Computed values

* GaLiO4Si [#12]: PET-MAD-S 1.6+D3(BJ) (machine-learned potential) cell volume per atom 9.3 Å³/atom; vs expt.: GaLiO4Si (R3): volume 11.64 Å³/atom (diffraction)
* Cd4HgTe6Zn [#6], +2.25% uniaxial strain along [010]: PET-OMat-S (machine-learned potential) cell volume per atom 35.5 Å³/atom
* AuCuPb4Sn4 [#5]: DFT (PBE) cell volume per atom 27.4 Å³/atom
* O9Pb3Ti2Zr [#65]: MACE-MPA-0 (machine-learned potential) cell volume per atom 13.4 Å³/atom